Simulation summary

WC predicts that Li2TaNbO6 (space group R-3) (remark: doubtful: it includes the strain energy of another functional's geometry) has an enthalpy of formation of -2.74 eV/atom.

PET-MAD-S 1.6 (machine-learned potential) predicts that Si4GeC (space group Pm, no. 6) has an enthalpy of formation of 0.48 eV/atom.

MACE-MPA-0 (machine-learned potential) gives GaAl2InO6 (space group Cm, no. 8) an enthalpy of formation of -2.47 eV/atom.

GGA-PBEsol gives SnWTe2Se2 (space group P-1, no. 2) an enthalpy of formation of -0.15 eV/atom.

DFT-LDA predicts that double perovskite ReBa2LiO6 has an enthalpy of formation of -2.95 eV/atom.

GGA-PBE gives CdBaSbF (space group P4/nmm, no. 129) an enthalpy of formation of -1.80 eV/atom.

PET-MAD-S 1.6 (machine-learned potential) predicts that Sn2InAu (space group P-6m2, no. 187) has an enthalpy of formation of -0.02 eV/atom.

GGA-PBEsol predicts that Ga2InScO6 (space group P-3m1, no. 164) has an enthalpy of formation of -2.30 eV/atom.

BLYP predicts that kesterite Cu2ZnSnSe4 (space group I-4) (remark: doubtful: it includes the strain energy of another functional's geometry) has an enthalpy of formation of -0.38 eV/atom. Experiment gives it a formation enthalpy of -392 kJ/mol (calorimetry of direct synthesis from the elements).

GGA-PBE predicts that Ni3IrSi4 (space group Pm) has an enthalpy of formation of -0.55 eV/atom.

rev-vdW-DF2 gives WMoO6 (space group Amm2) an enthalpy of formation of -2.14 eV/atom.

GGA-PBEsol predicts that Ir3CoSi4 (space group Pm, no. 6) has an enthalpy of formation of -0.69 eV/atom.

GGA-PBEsol predicts that Li3Cd (space group Fm-3m) has an enthalpy of formation of -0.16 eV/atom.

GGA-PBE gives CdI2-type HfS2 (remark: doubtful: it includes the strain energy of another functional's geometry) an enthalpy of formation of -1.58 eV/atom.

GGA-PBEsol predicts that PbSrCl4 (space group R-3m, no. 166) (remark: doubtful: it includes the strain energy of another functional's geometry) has an enthalpy of formation of -1.88 eV/atom.

GGA-PBEsol gives WTaN2 (space group Pmn21, no. 31) an enthalpy of formation of -0.57 eV/atom.